First-principles data

Q: What does PBE give for the (001) surface of TiCr2Si6 (C222) (12.7 Å film) (remark: doubtful)?
A: The average nearest-neighbor distance ⟨dNN⟩ is 2.459 Å, the separation of the film's two opposite outermost atomic planes is 10.84 Å and the shortest nearest-neighbor distance is 2.363 Å.

Q: What does PBEsol give for a neutral Bi vacancy (site 1 of 4) in Bi4P2Te5Se (P3m1) (36-atom cell, from the pure elements)?
A: The defect formation energy is 1.54 eV.

Task: estimate the PET-OMat-S (machine-learned potential) result for hexagonal TiHfSbP (P6₃mc, no. 186).
Answer: ΔHf -0.94 eV atom⁻¹

Q: What does PET-MAD-S 1.6 (machine-learned potential) give for cubic In₄P₃N (P4̄3m, no. 215)?
A: The vt (polycrystal) is 2.396 km s⁻¹ and the elastic Debye temperature θD is 282.2 K.

Q: What does PBEsol give for a film with its surfaces parallel to the (001) planes of Fe₂MgO₃ (t ≈ 13 Å, outermost Fe atoms replaced with Co)?
A: The magnetization M is 1.13 μB per atom.

Q: What does PBE give for a (001)-oriented tetragonal Pt₄Ir surface (I4/m, no. 87) (slab thickness = 5.9 Å)?
A: The electronic DOS in a window of about ±0.2 eV centered on the Fermi energy is 1.827 states/eV per atom.

Task: estimate the PET-OMAD-S (machine-learned potential) result for a (001)-oriented tetragonal BiIn surface (P4/nmm, no. 129) (slab thickness = 19.6 Å).
Answer: surface formation energy 0.25 J/m2

Q: What does r2SCAN give for W2Ni3Si (P63/mmc)?
A: The electronic DOS in a window of about ±0.4 eV centered on the Fermi energy is 0.851 states/eV per atom.

Task: estimate the MACE-MPA-0 (machine-learned potential) result for a (112̄0)-oriented theta-TaN surface (slab thickness = 4.4 Å).
Answer: surface formation energy 2.71 J/m2

Q: What does r2SCAN+rVV10 give for orthorhombic SnCs₂Br₃I₃ (Fmm2, no. 42)?
A: The calculated largest energy gap near the Fermi level is 2.442 eV and the calculated HOMO-LUMO energy gap ΔEHL is 0.827 eV.
Measurements on SnCs2Br3I3 (cubic, Fm-3m) find a band gap of 1.43 eV.

Task: estimate the PBEsol result for a (112̄0)-oriented hexagonal RuMo surface (P6̄m2, no. 187) (slab thickness = 5.5 Å).
Answer: calculated bandgap energy 0.00 eV
As measured, bulk Mo0.5Ru0.5 (alloy) has a band gap of 0 eV (a metal, no gap).

Task: estimate the BLYP result for a (001)-oriented B20 MnSi surface (slab thickness = 8.9 Å).
Answer: electronic DOS in a window of about ±0.2 eV centered on the Fermi energy 0.534 states/eV per atom, near-EF spin polarization -43.50 % and largest single-site spin moment (m_max) 2.849 μ_B

Task: estimate the HSE06 result for In substituting for Ge in Sn2GeSiO8 (P2) (1 in 4).
Answer: calculated largest energy gap near the Fermi level 3.310 eV, calculated HOMO-LUMO energy gap ΔEHL 0.123 eV, cell spin magnetic moment 1 μ_B and largest single-site spin moment (m_max) 0.157 μ_B

Task: estimate the PBE result for the (100) surface of Ni3IrGe2Si2 (I4mm) (9.3 Å film).
Answer: surface formation energy 0.93 J/m2

Task: estimate the r2SCAN+rVV10 result for the neutral Fe vacancy (VFe) in CuAl2-type FeZr₂ (24-atom host supercell).
Answer: electronic DOS in a window of about ±0.4 eV centered on the Fermi energy 1.034 states/eV per atom

Q: What does LDA give for a (001)-oriented tetragonal Na₄OBr₂ surface (I4/mmm, no. 139) (slab thickness = 14.5 Å)?
A: The E_vac − E_VBM is 4.49 eV.

Q: What does PBE give for MgHg3S4 (P3m1)?
A: The atomic volume is 26.0 Å³/atom.

Task: estimate the PBEsol result for Ru substituting for Co in Fe2CoNi (Pmmm) (12.5% Ru).
Answer: cell parameter a 2.477 Å, cell length b 3.500 Å, lattice constant c 4.977 Å, average distance from the impurity site to the 12 nearest atoms 2.505 Å and relative change in mean atomic volume 0.167 %

Q: What does optB88-vdW give for a (100)-oriented tetragonal LaSbTe surface (P4/nmm, no. 129) (slab thickness = 10.9 Å)?
A: The work function φ is 4.56 eV.

Q: What does PBE+rVV10L give for a sheet of SnSSe (Cm) (1 layer)?
A: The mh* (harmonic average over directions) is 0.423 mₑ.

Q: What does LDA give for a (112̄0)-oriented rhombohedral ordered In₀.₅Ga₀.₅Te surface (R3̄m, no. 166) (slab thickness = 6.3 Å)?
A: The work function φ is 4.57 eV.

Q: What does HSEsol give for orthorhombic ZrTe₅ (Cmcm, no. 63)?
A: The calculated HOMO-LUMO energy gap ΔEHL is 0.029 eV.

Task: estimate the WC result for a Bi-for-Ge substitution (BiGe) (site 3 of 3) in trigonal SnSi₅C₃Ge₃ (P3m1, no. 156) (1/9 substitution).
Answer: electronic DOS in a window of about ±0.4 eV centered on the Fermi energy 0.148 states/eV per atom

Q: What does AM05 give for the (100) surface of WP2 (C2/m) (7.4 Å film)?
A: The calculated bandgap energy is 0.00 eV.
Measurements on bulk WP2 (Cmc21) find a band gap of 0 eV (a metal, no gap).